formula	space group	case	theory	remark	result	experiment
MgRhIn2	Cmcm	(041) surface	DFT (r2SCAN)	-	E<sub>vac</sub> − E<sub>F</sub> 3.25 eV	-
wurtzite-derived BeSiN<sub>2</sub>	-	-	G₀W₀@r2SCAN	-	computed fundamental band gap from G₀W₀ 7.41 eV	-
TiNb<sub>3</sub>Re<sub>2</sub>B<sub>4</sub>	Cmcm, orthorhombic	-	DFT (r2SCAN)	-	volume per atom 11.8 Å³ per atom	-
Ca2Ge3O8	C2/m	-	a hybrid's calculation of manganese's light (HSE06 ΔSCF on r2SCAN+U's structure, scaled to measurement)	-	Mn²⁺ photoluminescence (PL) energy 2.1 eV	-
MgBeSe<sub>2</sub>	I-42d, tetragonal	(102) face	r2SCAN+rVV10	-	surface formation energy 0.62 J m⁻²	-
Na7O2(PO4)	Pna21	element: Na, temperature: 600, vacancies: 2	PET-MAD corrected by r2SCAN, by classical dynamics	an upper limit	base-10 logarithm of the sodium tracer diffusivity D* (or its upper bound) at 600 K and 2% vacancies on the Na sublattice, by MD using a DFT-corrected machine-learning potential -5.69 cm²/s; log Na-ion conductivity (or upper bound) at 600 K with 2% Na vacancies -0.47 log₁₀ of S/cm	-
MoSeS	P3m1	-	DFT (r2SCAN)	-	electronic contribution to the dielectric constant from r2SCAN 12.53	-
Cs<sub>2</sub>AuH<sub>2</sub>	R-3m, rhombohedral	-	r2SCAN+rVV10	the magnetic order is undecided	magnetization M 0.15 μB per atom	-
BaAl2C2	P-3m1	-	DFT (r2SCAN)	-	volume per atom 15.3 Å³ per atom	-
W31N48	P-31m	-	BEEF-vdW	-	formation energy -0.28 eV atom⁻¹	-
TaWTcC<sub>2</sub>N	Amm2, orthorhombic	-	DFT (r2SCAN)	-	volume per atom 10.3 Å³ per atom	-
RhTi<sub>3</sub>Se<sub>6</sub>	P-31m, trigonal	-	DFT (r2SCAN)	-	formation energy -1.17 eV atom⁻¹	-
TiNbAl<sub>2</sub>	I4/mmm, tetragonal	(101) face	DFT (PBEsol)	-	E<sub>vac</sub> − E<sub>F</sub> 3.86 eV	-
Ba<sub>2</sub>Y(CO<sub>3</sub>)<sub>2</sub>F<sub>3</sub>	Pbcn, orthorhombic	-	DFT (r2SCAN)	-	formation energy -3.05 eV atom⁻¹	-
Li<sub>18</sub>ScHf<sub>3</sub>Zr<sub>5</sub>N<sub>17</sub>	P1, triclinic	-	DFT (r2SCAN)	-	bulk modulus K 131 GPa	-
CsRb3Mg2V2F12	P63/mmc	face: (1 0 1)	DFT (r2SCAN)	-	E<sub>surf</sub> of the energetically most favourable (101) termination 0.29 J m⁻²	-
LaNiZn	Pnma, orthorhombic	(101) face	RPBE	-	RPBE-calculated hydrogen adsorption energy ΔE_H* -0.68 eV; RPBE-calculated nitrogen adsorption energy ΔE_N* -0.95 eV; RPBE adsorption energy of H relative to that of N 0.27 eV	-
In<sub>7</sub>As<sub>5</sub>Te<sub>3</sub>	P3m1, trigonal	-	r2SCAN+rVV10	-	formation energy -0.36 eV atom⁻¹	-
Zr4Co4Si7	I4/mmm	-	DFT (r2SCAN)	-	density 6.34 g/cm³; decomposition energy ΔE<sub>d</sub> (compound minus competing phases) 11 meV atom⁻¹; atomisation energy per atom 5.71 eV atom⁻¹; DOS at the Fermi level 0.37 per eV per atom	-
HfTcRhIn	F-43m, cubic	-	DFT (r2SCAN)	-	density 12.19 g/cm³; decomposition energy ΔE<sub>d</sub> (compound minus competing phases) 129 meV atom⁻¹; atomisation energy per atom 5.61 eV atom⁻¹; DOS at the Fermi level 1.25 per eV per atom	-
rock-salt BaSe	Fm-3m	-	PBE0	-	E<sub>g</sub>^PBE0 3.51 eV	band gap = 3.42 eV (NaCl structure, 2 K, indirect, X-Gamma)
CrSi<sub>2</sub>	I4/mmm, tetragonal	(001) face, without spin polarization	DFT (r2SCAN)	-	E<sub>vac</sub> − E<sub>F</sub> 4.53 eV	CrSi2 (P6222): work function = 3.7 eV
HfSi<sub>2</sub>	P4/nmm, tetragonal	-	DFT (r2SCAN)	-	volume per atom 16.6 Å³ per atom	HfSi2 (Cmcm): volume = 16.23 Å³/atom (diffraction)
TiWO5	C2/m	-	r2SCAN+rVV10	-	bulk modulus K 93 GPa	-